Crystal, Space group, Case, measured, Theory, Remark, Result
Ge3Si7, R3m, -, -, PBEsol, -, hole effective mass mh* harmonically averaged over directions 0.157 m_0
WMoTe4, "P-6m2, hexagonal", +3.6% shear strain between [1-100] and [0001], -, rev-vdW-DF2, -, ΔE vs. the undeformed cell 2.085 meV per atom; σ_shear 0.701 GPa
MoSb, "Pm-3m, cubic", -, -, revPBE, -, C44 76.21 GPa; VRH Poisson's ratio 0.284; longitudinal wave velocity of the polycrystalline aggregate 5.182 km/s; transverse elastic wave velocity in the polycrystal 2.845 km/s; Debye characteristic temperature from elastic data 354.1 K
HfNb2CN2, "P3m1, trigonal", +3% biaxial strain in the (0001) plane, -, PBE, -, "near-Fermi-level density of states (DOS, window half-width ≈ 0.2 eV) 0.388 states/eV per atom"
TaSi2, I4/mmm, -, "TaSi2 (P6422): bulk modulus = 192.5 GPa (295 K, resonant ultrasound spectroscopy)", PBE, -, bulk modulus B 180 GPa
Zr10AlPb6Sn, "P-31m, trigonal", +1.5% uniaxial strain along [11-20], -, PBEsol, -, V/N 22.2 Å3/atom
Hf6S10TeSe, -, "2D form, +3% biaxial strain in its plane", -, HSE06, -, EA 4.68 eV
HfZr2TiO8, "I-42m, tetragonal", -, -, HSE06, -, calculated lowest direct bandgap 5.246 eV
Ta2CS, "R-3m, rhombohedral", -3.6% biaxial strain in the (10-10) plane, -, PBE, -, V/N 13.2 Å3/atom
In2AlGaS6, R3, -, -, PBEsol, -, hole effective mass mh* harmonically averaged over directions 0.646 m_0
Ta5Nb5Si6, I-4, "+2.4% biaxial strain in the (001) plane, other dimensions held", -, PBE, -, "near-Fermi-level density of states (DOS, window half-width ≈ 0.4 eV) 0.421 states/eV per atom; ΔE vs. the undeformed cell 26.37 meV per atom; ⟨σ∥⟩ (tension positive) 10.57 GPa"
MgCoTe2, "P-4m2, tetragonal", -, -, revPBE, not the ground state; doubtful, Debye characteristic temperature from elastic data 184.5 K
Sc2Sb2SeTe5, "Pm, monoclinic", -, -, PBE, -, calculated lowest direct bandgap 0.915 eV
SrPbTi2O6, "Imm2, orthorhombic", +1.5% uniaxial strain along [001], -, PBE, -, V/N 12.8 Å3/atom
ZrTiSi4, Pmmn, +2% biaxial strain in the (010) plane, -, r2SCAN, -, "near-Fermi-level density of states (DOS, window half-width ≈ 0.4 eV) 0.262 states/eV per atom; ΔE vs. the undeformed cell 9.312 meV per atom; ⟨σ∥⟩ (tension positive) 4.812 GPa"
trigonal Te, -, -3% biaxial strain in the (0001) plane, unstrained Te (P3121): volume = 34.00 Å³/atom (diffraction), PET-OMat-S+D3(BJ) (machine-learned potential), -, V/N 32.1 Å3/atom